chalcopyrite MgSiAs2 (I-42d) by DFT (r2SCAN) → r2SCAN-BTE κl ∥ a at 300 K 21.08 W m-1 K-1, κ_lat,b (300 K, BTE, r2SCAN) 21.08 W m-1 K-1, lattice thermal conductivity κL in the c direction at 300 K from the phonon BTE with the r2SCAN functional 21.49 W m-1 K-1, cutoff MFP giving half of the total lattice thermal conductivity at 300 K by the BTE with the r2SCAN meta-GGA 231.9 nm, directionally averaged lattice thermal conductivity κl at 300 K for a monoisotopic composition (Peierls–Boltzmann equation, r2SCAN) 21.46 W m-1 K-1, four-phonon contribution to the total scattering rate of heat-carrying phonons at 300 K (BTE, r2SCAN) 10.0 %
SbCl5 (antimony(V) chloride) (P6_3/mmc, No. 194) by rev-vdW-DF2 → cell volume per atom 31 Å^3/atom; vs lab value: volume = 31.50 Å³/atom (diffraction)
Th3Y (Pm-3m, No. 221) by DFT (r2SCAN) → cell volume per atom 32 Å^3/atom
Al3LuC3 (P6_3/mmc, No. 194) by r2SCAN+rVV10 → bulk elastic modulus 175 GPa
ZrRhCu2 (I4/mmm), (111) surface by r2SCAN+rVV10 → electron work function 4.3 eV
ThNCl (thorium nitride chloride) (P4/nmm, No. 129) by DFT (r2SCAN) → optical permittivity ε_opt 5.45, frequency of the lowest-lying optic mode at the zone centre 93 1/cm, highest Γ-point phonon frequency including LO–TO splitting 633 1/cm, average frequency of the IR-active modes 121 1/cm
Gd2S3-type scandium sesquioxide by hybrid DFT (HSE06) → computed energy band gap 4.0 eV; vs lab value: Sc2O3 (Ia-3): band gap = 6.3 eV
Mn2TiO4 (manganese orthotitanate) (Imma, No. 74) by r2SCAN+U, with HSE06's ε∞ → static k value 98
Fe4Ni5 (I4/mmm) by DFT (r2SCAN) → mass density 8.60 g/cc, signed distance to the hull of all other phases (positive above) 17 meV atom⁻¹, atomization energy per atom 4.75 eV atom⁻¹, DOS(EF) 0.61 per eV per atom
β-MoSi2 (P6222) by DFT (r2SCAN) → bulk elastic modulus 222 GPa; vs lab value: MoSi2 (I4/mmm): bulk modulus = 210 GPa
LaLuO3 (lanthanum lutetium oxide) (Pnma, No. 62) by a fit to the RPA's screening (on r2SCAN's bands) → range-separation parameter of the model dielectric function 1.44 Å⁻¹
AlLiSi2O6 (C2/c, No. 15) by Boltzmann equation in r2SCAN → wave-like tunneling fraction of the lattice thermal conductivity at 300 K from the Boltzmann transport equation with r2SCAN 20.00 %, ratio of κL in the most conductive direction to that in the least conductive at 300 K (Boltzmann transport, r²SCAN) 1.79, lowest directional κL at 300 K (r2SCAN, phonon BTE) 3.61 W m-1 K-1, average frequency-normalised phonon broadening at 300 K at the r2SCAN level 4.9 %, orientationally averaged κ_lat at 300 K from r2SCAN 4.66 W m-1 K-1; vs lab value: thermal conductivity = 5.65 W/(m K) (spodumene, 298 K, natural)
LiPN2 (I-42d) by a model fitted to full electron-phonon transport (PBEsol, on bands fitted to HSE06's) (remark: not converged) → p-type PF_max (averaged over directions, model fitted to full electron-phonon matrix elements) 31 μW/(cm K²)
ZnV2O6 (Pbcn) by r2SCAN's bands fitted to HSE06's (with spin-orbit coupling) → E_CBM − E_VBM of the bands used (HSE06+SOC) 3.51 eV
FeLiP (P4/nmm, No. 129) by DFT (PBEsol) → shear modulus μ 54 GPa, Young's modulus E 133 GPa
GaScO3 (R-3, No. 148) by DD-RSH-CAM with spin-orbit coupling → computed DD-RSH-CAM minimum direct gap minus fundamental gap 0.09 eV
Tb2Ni2Zn (Immm), (001) surface, no spin by DFT (r2SCAN) → electron work function 2.6 eV
ZnAg2SiTe4 (I-4, No. 82) by hybrid DFT (HSE06) → computed energy band gap 1.5 eV
AlMnEr (Imma, No. 74), (211) face by DFT (r2SCAN) → specific surface energy 1.5 J/m2
CrInMgS4 (Imma, No. 74) by hybrid DFT (HSE06) → computed Eg (direct) 2.68 eV
SnInBr3 (R3c, No. 161) by DFT (r2SCAN) → optical dielectric constant calculated with r2SCAN 5.23
Pb3Sb8 (R-3m, No. 166), element: Sb by r2SCAN+rVV10, calibrated → ¹²¹Sb isomer shift -2.13 mm/s
InNaK2Sb2 (Cmce, No. 64) by r2SCAN+rVV10 → computed Kane parameter Ep for the transition across the lowest direct bandgap 2.11 eV
Ni3TlO6 (Cmcm, No. 63) by DFT (r2SCAN) → mass density 6.02 g/cc, atomization energy per atom 4.28 eV atom⁻¹